{"compound": "CoAl3", "space_group": "#221", "system": "-1.5% [111] uniaxial strain", "method": "PBEsol", "remark": "without LO-TO splitting", "maximum zone-center phonon frequency (no LO-TO splitting) [1/cm]": 419}
{"compound": "gray selenium (Se)", "method": "LDA", "remark": "without LO-TO splitting", "maximum zone-center phonon frequency (no LO-TO splitting) [1/cm]": 198, "measured": "highest zone-centre phonon 29.5 meV (trigonal, A1 mode, Raman)"}
{"compound": "KSrCO3F", "space_group": "#187", "system": "(11-20) in-plane biaxial strain of +1%", "method": "PBE", "remark": "without LO-TO splitting", "maximum zone-center phonon frequency (no LO-TO splitting) [1/cm]": 1401}
{"compound": "BaLiTeF", "space_group": "P4/nmm", "method": "LDA", "remark": "without LO-TO splitting", "maximum zone-center phonon frequency (no LO-TO splitting) [1/cm]": 377}
{"compound": "hcp Cu", "method": "GFN1-xTB (tight binding)", "remark": "without LO-TO splitting", "maximum zone-center phonon frequency (no LO-TO splitting) [1/cm]": 147}
{"compound": "Zn3SeTe2", "space_group": "#44", "method": "Stillinger-Weber (force field)", "remark": "without LO-TO splitting", "maximum zone-center phonon frequency (no LO-TO splitting) [1/cm]": 311}
{"compound": "MoMnZnAl9", "space_group": "#187", "method": "MACE-MPA-0 (machine-learned potential)", "remark": "without LO-TO splitting", "maximum zone-center phonon frequency (no LO-TO splitting) [1/cm]": 302}
{"compound": "InGaN2", "space_group": "P3m1", "system": "at 9 GPa", "method": "PET-OMAD-S (machine-learned potential)", "remark": "without LO-TO splitting", "maximum zone-center phonon frequency (no LO-TO splitting) [1/cm]": 690}
{"compound": "ZrTa", "space_group": "#65", "method": "PET-OMAD-S (machine-learned potential)", "remark": "without LO-TO splitting", "maximum zone-center phonon frequency (no LO-TO splitting) [1/cm]": 132}
{"compound": "L12 Ag3In", "method": "PBEsol", "remark": "without LO-TO splitting", "maximum zone-center phonon frequency (no LO-TO splitting) [1/cm]": 157}
{"compound": "CaSc2Ge2", "space_group": "#99", "method": "PET-OMAD-S (machine-learned potential)", "remark": "without LO-TO splitting", "maximum zone-center phonon frequency (no LO-TO splitting) [1/cm]": 313}
{"compound": "Sn2TaGeO8", "space_group": "#25", "method": "SevenNet-l3i5 (machine-learned potential)", "remark": "without LO-TO splitting", "maximum zone-center phonon frequency (no LO-TO splitting) [1/cm]": 684}
{"compound": "B4 ZnO", "system": "(0001) in-plane biaxial strain of -1.6%", "method": "PBE", "remark": "without LO-TO splitting", "maximum zone-center phonon frequency (no LO-TO splitting) [1/cm]": 561, "measured": "unstrained ZnO (P63mc): highest zone-centre phonon 551.7 cm⁻¹ (single crystal, 10 K, inelastic neutron scattering)"}
{"compound": "zinc-blende InSb", "method": "PBE", "remark": "without LO-TO splitting", "maximum zone-center phonon frequency (no LO-TO splitting) [1/cm]": 164, "measured": "highest zone-centre phonon 179.6 cm⁻¹ (zincblende, 300 K, polarized micro-Raman)"}
{"compound": "L12 TiZn3", "space_group": "Pm-3m", "system": "on the lattice of VZn3", "method": "PET-OMat-S (machine-learned potential)", "remark": "without LO-TO splitting", "maximum zone-center phonon frequency (no LO-TO splitting) [1/cm]": 280}
{"compound": "matlockite (PbFCl)", "space_group": "#129", "system": "-2.25% biaxial strain in (001), no Poisson relaxation", "method": "CHGNet 0.3.0 (machine-learned potential)", "remark": "without LO-TO splitting", "maximum zone-center phonon frequency (no LO-TO splitting) [1/cm]": 365}